Computed values

When GaAl2N3 (Immm) is calculated with SevenNet-l3i5+D3(BJ) (machine-learned potential), the volume is 8.6 Å³/atom.
We ran PBEsol on CuAu-ordered Ga₀.₅In₀.₅P (#115) and found that its volume is 22.6 Å³/atom.
We ran PET-OMat-S (machine-learned potential) on CNTaV (#157) (uniaxial [112̄0] strain of +0.75%) and found that its volume is 10.2 Å³/atom.
When α-Ti (P63/mmc) is calculated with SevenNet-0 (machine-learned potential), the volume is 17.4 Å³/atom. When Ti (P63/mmc) is measured, the volume is 17.66 Å³/atom (diffraction).
We ran PBEsol on MnNbAs2 (P-3m1) (+1% biaxial strain in the (0001) plane) and found that its volume is 15.9 Å³/atom.
We ran SevenNet-l3i5 (machine-learned potential) on Ba₃O₉SnTi₂ (#38) and found that its volume is 13.7 Å³/atom.
We ran GFN1-xTB (tight binding) on MoS₂Se₆W₃ (#156) and found that its volume is 18.5 Å³/atom.
We ran rVV10 on PdTaNbSe6 (Cm) (-1.5% biaxial strain in the (001) plane) and found that its volume is 22.5 Å³/atom.
When HgZnSe2 (P3m1) is calculated with PBEsol, the volume is 25.6 Å³/atom.
When Cu5CoSn2 (Pmm2) (at 10 GPa) is calculated with PET-MAD-S 1.6 (machine-learned potential), the volume is 12.7 Å³/atom.
We ran r2SCAN on ordered Si₀.₅Ge₀.₅ (#156) (uniaxial [0001] strain of +2%) and found that its volume is 21.8 Å³/atom.
We ran PBE on cubic O₃SrTi (uniaxial [111] strain of +0.8%) and found that its volume is 12.3 Å³/atom. Experiment gives unstrained O3SrTi (Pm-3m) a volume of 11.91 Å³/atom (diffraction).
We ran MACE-MPA-0+D3(BJ) (machine-learned potential) on LaYAl2O6 (R32) and found that its volume is 10.6 Å³/atom.
We ran PBEsol on Cd2SeTe (R-3m) and found that its volume is 24.7 Å³/atom.
When IrSe₂ (#136) is calculated with LAK, the volume is 21.5 Å³/atom. Experiment gives IrSe2 (Pnma) a volume of 19.35 Å³/atom (diffraction).
When AlIn₂Sb₃ (#20) is calculated with PET-OMat-S (machine-learned potential), the volume is 34.2 Å³/atom.
We ran SevenNet-0 (machine-learned potential) on IrSn4 (Ccce) and found that its volume is 24.0 Å³/atom. Measurements on IrSn4 (I41/acd) find a volume of 22.66 Å³/atom (diffraction).
When AlAs₂Ga₃P₂ (#25) (uniaxial [001] strain of +1%) is calculated with PBE, the volume is 22.3 Å³/atom.
When KLaO₆Ti₂ (#225) is calculated with PET-OMAD-S (machine-learned potential), the volume is 11.8 Å³/atom.
We ran PET-OMat-S (machine-learned potential) on NbW₂ (#139) and found that its volume is 16.8 Å³/atom.
When Hf2TiCN2 (Imm2) is calculated with r2SCAN, the volume is 11.2 Å³/atom.
We ran MACE-MPA-0 (machine-learned potential) on TaTi (#65) and found that its volume is 17.5 Å³/atom.
We ran PET-OMAD-S (machine-learned potential) on CsPbClBr2 (P4/mmm) (at 1.5 GPa) and found that its volume is 36.5 Å³/atom.
We ran SevenNet-l3i5 (machine-learned potential) on Cr₃Ga (#223) and found that its volume is 12.1 Å³/atom. In the lab, it shows a volume of 12.58 Å³/atom (diffraction).